Formula  Space group  System  Theory  Remark  Result  measured
AgPd2FeO4  C2/m  -3% biaxial strain in the (001) plane, other dimensions held  GGA-PBEsol  -  net spin moment 0.20 μB per atom  -
antifluorite Li2Te  Fm-3m  at 4 GPa  GGA-PBEsol  without LO-TO splitting  top zone-centre optical mode 356 cm-1  -
wurtzite ZnSe  P6_3mc  +3% (0001) biaxial strain  Stillinger-Weber (force field)  -  atomic volume 23.6 Å³/atom  unstrained ZnSe (P63mc): volume = 22.39 Å³/atom (diffraction)
monoclinic Ga2Al2As3Bi  Pm  [100] axis strained uniaxially by -1%  GGA-PBE  -  atomic volume 25.8 Å³/atom  -
monoclinic yttrium gallium nitride YGa3N4  Pm  at the lattice parameters of InGa3N4  GGA-PBE  -  average distance from each atom to its closest neighbor 1.968 Å; ⟨dNN⟩ (Y site, 4-fold coordination) 2.185 Å  -
rhombohedral bismuth selenide Bi3Se4  R-3m  uniaxial [1-100] strain of +1.6%, laterally clamped  r²SCAN+rVV10  -  N(E) within ~0.2 eV of EF 0.357 states/eV per atom; uniaxial stress (tension positive) 0.956 GPa  -
HfGeTi2O8  P422  at 10 GPa  GGA-PBE  -  atomic volume 9.7 Å³/atom  -
tetragonal FePt3 intermetallic  P4/mmm  P = 6 GPa  r²SCAN  -  N(E) within ~0.4 eV of EF 0.690 states/eV per atom; maximum local spin moment 3.506 Bohr magnetons  FePt3 (Cu3Au type, Pm-3m) at ambient pressure: ordered moment = 3.3 μB (for Fe, 0 K, saturation moment)
Sc2GaN3  Immm  on the lattice of Sc2InN3  GGA-PBE  -  softest optical mode frequency at q = 0 (negative if unstable) -88.87 cm-1  -
hexagonal MoP  -  -2.25% (0001) biaxial strain  GGA-PBE  without LO-TO splitting  top zone-centre optical mode 414 cm-1  unstrained MoP (P-6m2): highest zone-centre phonon = 409 cm⁻¹ (single crystal, Raman at room temperature)
tetragonal barium strontium zirconium oxide BaSr2Zr3O9  P4/mmm  -  r²SCAN+rVV10  -  electron effective mass m* 0.51 m_e  -
orthorhombic Sn3C2Ge  Imm2  -  MACE-MPA-0 (machine-learned potential)  -  shear modulus (VRH average) 34.88 GPa; modulus of elasticity (Hill average) 92.91 GPa; isotropic Poisson ratio (VRH) 0.332; calculated Vickers hardness (empirical relation) 5.268 GPa; longitudinal wave speed cL in a polycrystal 4.704 km s⁻¹; S-wave velocity of the polycrystalline material 2.361 km s⁻¹  -
wurtzite BN  -  -1.6% (11-20) biaxial strain  GFN1-xTB (tight binding)  -  hole eff. mass (directional harmonic avg.) 0.991 m_e; total energy per atom referenced to zero strain 9.895 meV/atom; ⟨σ∥⟩ (tension positive) -17.23 GPa  -
monoclinic barium strontium cobalt oxide Ba3SrCo2O6  Cc  -  PBE+U  -  a 5.826 Å; length of lattice vector b 11.40 Å; c lattice constant 12.45 Å; conventional unit cell angle β 93.80 deg  -
Cd4SeSTe2  Pm  +2.4% biaxial strain in the (001) plane, other dimensions held  Stillinger-Weber (force field)  -  total energy per atom referenced to zero strain 11.96 meV/atom; ⟨σ∥⟩ (tension positive) 2.572 GPa  -
calcium oxide CaO  -  -  HSE  -  computed direct band gap 5.704 eV  smallest direct gap = 6.88 eV (NaCl structure, 2 K, at X)
YGdCuO4  Cmcm  on the lattice of LaGdCuO4  HSE  -  net spin moment 1.00 μB per atom  -
trigonal lanthanum cerium oxide LaCeO3  P3m1  +1.6% (0001) biaxial strain  PBEsol+D3(BJ)  -  net spin moment 0.20 μB per atom  -
Zr2SeTe3  Pm  -  SCAN  -  N(E) within ~0.4 eV of EF 0.193 states/eV per atom  -
tetragonal palladium gold silver antimonide PdAu2Ag2Sb  P-4m2  +4.5% shear, axes [110] and [001]  LDA  -  average distance from each atom to its closest neighbor 2.679 Å; shortest Pd nearest-neighbour distance 2.657 Å; first-shell Pd bond distance (max.) 2.993 Å  -
In2GeSiO7  Cm  +3.6% biaxial strain in the (001) plane, other dimensions held  HSE06@PBE  -  computed direct band gap 3.582 eV  -
L12 CoNi3  -  -  MEAM (force field)  -  total energy with respect to the R-3m structure 2.71 meV/atom  -
zinc-blende SiGe  F-43m  -  PET-OMat-S (machine-learned potential)  -  total energy with respect to the Cm structure 9.37 meV/atom  -
monoclinic gallium aluminum indium selenide Ga2AlInSe6  Cm  -  GGA-PBE  -  electron effective mass m* 0.17 m_e  -